First-principles data

GaInAsSb (space group P3m1), neutral As vacancy, 36-atom cell, from the pure elements
functional: DFT (LDA)
remark: doubtful
formation energy E_f: 2.23 eV

A15 Cr₃Si, substitutional Ga impurity at the Si site (GaSi), on 1 of 8 sublattice sites
functional: PET-OMat-S (machine-learned potential)
substitution energy: 1.33 eV

Cs2S3 (space group Cmc21), (100) surface, 7.6 Å film
functional: DFT-PBEsol
theoretical electronic band gap: 1.69 eV

MoCrS₂Se₂ (space group P3m1), neutral Se-site vacancy (VSe) (next to 3 Cr), pure-element reservoirs, 24-atom supercell
functional: PET-OMat-S (machine-learned potential)
remark: doubtful: it includes the strain energy of another functional's geometry
formation energy E_f: 1.58 eV

ZrNbN2 (space group P-6m2), C substituting for N, 1 in 18
functional: DFT-PBE
density of states N(E) averaged over approximately EF ± 0.4 eV: 0.393 states/eV per atom

LaYNb₂O₈ (space group C2), neutral antisite La on the Nb sublattice (LaNb) (site 2 of 2), calculated in a cell of 24 atoms
functional: DFT-PBE
total magnetization of the cell: 2 μ_B
maximum spin magnetic moment on a single atom: 0.313 μ_B

TaWAl₆ (space group P4/mmm), neutral Ta-site vacancy (VTa), calculated in a cell of 32 atoms
functional: DFT-PBEsol
remark: doubtful
density of states N(E) averaged over approximately EF ± 0.4 eV: 0.402 states/eV per atom

CdCl₂ (space group P4̄m2), substitutional Cu impurity at the Cd site (CuCd), on 1 of 8 sublattice sites
functional: PBE+D3(BJ)
theoretical largest energy gap near the Fermi level: 2.198 eV
theoretical energy gap between occupied and unoccupied states: 0.308 eV
experiment: undoped CdCl2 (R-3m): band gap 6.4 eV (single crystal, near-normal-incidence reflectance)

TiMoS2Se2 (space group P3m1), neutral Mo vacancy (next to 3 S and 3 Se), 36-atom cell, from the pure elements
functional: MACE-MPA-0 (machine-learned potential)
remark: doubtful: it includes the strain energy of another functional's geometry
formation energy E_f: 4.21 eV

Ta₂NbCo₉ (space group P3̄m1)
functional: PET-OMat-S (machine-learned potential)
bulk modulus: 217 GPa

Y3TiO6 (space group R3)
functional: DFT-PBE
maximum spin magnetic moment on a single atom: 0.685 μ_B
E_mix (ref. Y₂O₃ and Ti₂O₃, both R3̄c): 72.39 meV atom⁻¹

fluorite-type CoSi2 (space group Fm-3m), (110) surface, 3.8 Å film
functional: SevenNet-0 (machine-learned potential)
specific surface energy: 1.21 J m⁻²

MnFe2CoNi2 (space group P2/m), (001) surface, 6.1 Å film
functional: DFT-PBE
magnetic moment per atom: 2.07 μB/atom

GeSi₆ (space group Cm), neutral Si-site vacancy (VSi) (site 1 of 12), calculated in a cell of 42 atoms
functional: DFT-r2SCAN
remark: doubtful
total magnetization of the cell: 0.126 μ_B
maximum spin magnetic moment on a single atom: 0.022 μ_B

Al₂SiO₅ (space group Cmcm)
functional: DFT-PBEsol
ΔHf: -2.98 eV per atom
experiment: Al2SiO5 (sillimanite, Pnma): formation enthalpy -2587.8 kJ/mol (298 K)

FeTeS(010) surface (space group Pmn2₁), 14.6 Å thick film
functional: DFT-PBEsol
remark: doubtful
vacuum work function: 4.84 eV